First-principles data

Ir2In2B (Immm); HSE06 hybrid DFT; V/N: 15.8 A^3/atom
lead magnesium tin telluride PbMgSnTe$_{3}$ (Imm2, no. 44); DFT (PBEsol); V/N: 30.3 A^3/atom
tin silicide SnSi$_{2}$ (Imma, no. 74); DFT (PBEsol); V/N: 24.0 A^3/atom
dicobalt nitride (Pnnm, no. 58), biaxial ε$_{∥}$ = +0.8%, (001) plane; mBEEF; V/N: 8.8 A^3/atom; vs lab value: unstrained Co2N (Pnnm): volume 9.52 Å³/atom (diffraction)
CdZn$_{2}$SeTe$_{2}$ (P2, no. 3), uniaxially strained by +2.4% along [010]; Stillinger-Weber (force field) (remark: doubtful: it relaxed to a cell whose proportions differ from the given one's by over 8%); V/N: 26.5 A^3/atom
infinite-layer SrCuO$_{2}$, biaxial ε$_{∥}$ = -1.6%, (001) plane; r2SCAN meta-GGA; V/N: 12.8 A^3/atom
intermetallic WPd$_{4}$ (R-3m, no. 166); EAM (force field); V/N: 15.5 A^3/atom
silver cadmium tin sulfide Ag$_{2}$CdSnS$_{4}$ (Pm, no. 6); HISS; V/N: 24.9 A^3/atom
TlBr$_{2}$I (C2/m, no. 12); rev-vdW-DF2; V/N: 36.8 A^3/atom
Cu$_{2}$Te$_{2}$S (C2/m, no. 12), biaxial ε$_{∥}$ = +1.5%, (001) plane; r2SCAN meta-GGA; V/N: 22.8 A^3/atom
AlB2-type scandium diboride; SevenNet-0 (machine-learned potential); V/N: 10.1 A^3/atom; vs lab value: volume 10.08 Å³/atom (diffraction)
intermetallic Ti$_{6}$Nb$_{2}$VZn$_{3}$ (Cmmm, no. 65), biaxial ε$_{∥}$ = -1.2%, (001) plane; SOGGA11; V/N: 16.9 A^3/atom
Y2FeZnC (P4/mmm); optB86b-vdW; V/N: 17.7 A^3/atom
Al$_{5}$N$_{2}$P$_{2}$As (Imm2, no. 44); DFT-LDA; V/N: 15.6 A^3/atom
strontium silver silicide SrAgSi$_{3}$ (I4mm, no. 107), biaxial ε$_{∥}$ = +1.2%, (110) plane; HSE06 hybrid DFT; V/N: 20.0 A^3/atom
Hf$_{4}$C$_{3}$O (Cmmm, no. 65); vdW-DF; V/N: 12.8 A^3/atom
BaCuSn3 (I4mm), -1% biaxial strain in the (100) plane; r2SCAN meta-GGA; V/N: 26.7 A^3/atom
Ga2Al3P3As2 (Imm2); r2SCAN meta-GGA; V/N: 21.3 A^3/atom
barium platinum bismuth oxide BaPtBiO$_{6}$ (P312, no. 149); r2SCAN meta-GGA; V/N: 16.4 A^3/atom
potassium rubidium erbium iodide K$_{2}$RbErI$_{6}$ (R3, no. 146); r2SCAN meta-GGA; V/N: 49.2 A^3/atom
magnesium titanium nitride MgTiN$_{2}$ (R-3m, no. 166); revTPSS; V/N: 9.9 A^3/atom
cadmium mercury zinc telluride CdHg$_{2}$ZnTe$_{4}$ (Amm2, no. 38); r2SCAN meta-GGA; V/N: 33.6 A^3/atom
indium gallium arsenide In$_{2}$GaAs$_{3}$ (Cmc2$_{1}$, no. 36); r2SCAN meta-GGA; V/N: 26.5 A^3/atom
magnesium aluminate (Cmcm, no. 63); HSE06 hybrid DFT; V/N: 8.5 A^3/atom; vs lab value: MgAl2O4 (Fd-3m): volume 9.45 Å³/atom (diffraction)